DFT results

formula; symmetry; case; method; remark; result; expt.
C8H12P4; P-1, No. 2; -; HSE06+D3(BJ); -; calculated Eg^dir 3.011 eV; -
Cu2InGaS4; I-42m, No. 121; -; HSE06; -; "calculated Eg^dir 1.466 eV; median of the energy distribution of optical transitions 6.349 eV"; -
Mg3Hg3Se5Te; P3m1; -; HSE06; -; calculated Eg^dir 0.242 eV; -
C6H4F4Cl2N2; P-1; -; rVV10; -; calculated Eg^dir 3.022 eV; -
MgCd3Te4; I-42m, No. 121; (110) in-plane biaxial strain of -0.75%; PBEsol; -; calculated Eg^dir 1.063 eV; -
ScGa2YN4; Pmm2; -; HSE06; -; calculated Eg^dir 3.259 eV; -
CdGePSb; I2_12_12_1, No. 24; keeping the CdGePAs lattice; HSE06; -; calculated Eg^dir 0.929 eV; -
SiSeS; Pbcm; Pbcm order with 67% unlike pairs; DSH; -; calculated Eg^dir 4.564 eV; -
InAl3SbAs3; P3m1, No. 156; keeping the GaAl3SbAs3 lattice; LDA; -; calculated Eg^dir 0.537 eV; -
Hf2ZrGeO8; I-42m; -; HSE06; -; calculated Eg^dir 6.146 eV; -
In4Ga2Te3Se3; P3m1; at 8 GPa; rev-vdW-DF2; -; calculated Eg^dir 0.651 eV; -
Sc3InTe6; R3m; -; HSE06+D3(BJ); -; calculated Eg^dir 1.710 eV; -
Ca2GeS3; C2/c; -; SOGGA; -; calculated Eg^dir 2.196 eV; -
C24H14N2O2S2; P21/c; -; HSE06+D3; -; calculated Eg^dir 1.643 eV; C24H14N2O2S2 (P21/c): optical gap 1.8 eV (film, UV-Vis absorption)
C4H5N3O5; P-1, No. 2; (001) in-plane biaxial strain of -1.2%; DSH; -; calculated Eg^dir 5.392 eV; -
Ga4P3As; R3m, No. 160; -; r2SCAN+D3(BJ); -; calculated Eg^dir 1.670 eV; -
Ba2HfGeO6; P4/mmm, No. 123; -; HSE06; -; "calculated Eg^dir 4.897 eV; median of the energy distribution of optical transitions 11.34 eV"; -
BaAl4Se7; C2/c, No. 15; -; HSE12s; -; calculated Eg^dir 2.760 eV; -
Zn2Cd3Hg3Se2Te6; P1, No. 1; -; HSE06; -; calculated Eg^dir 0.843 eV; -
ScB6As7; R3; -; GW (G0W0@HSE06); -; calculated Eg^dir 2.677 eV; -
LaFCl2; R3m, No. 160; +1% [1-100] uniaxial strain; B3LYP; -; calculated Eg^dir 6.559 eV; -
TePCl; P3m1, No. 156; keeping the TeAsCl lattice; LDA; -; calculated Eg^dir 0.924 eV; -
Te2SbAsCl2; Cm, No. 8; -; DD-PBE0+SOC; doubtful: the k-points may have missed a band edge, or a crossing of bands; calculated Eg^dir 1.044 eV; -
C8H8Br4; P21/c; at 0.5 GPa; HSE06+D3(BJ); -; "calculated Eg^dir 4.556 eV; harmonic mean of the directional hole effective masses 1.375 mₑ"; -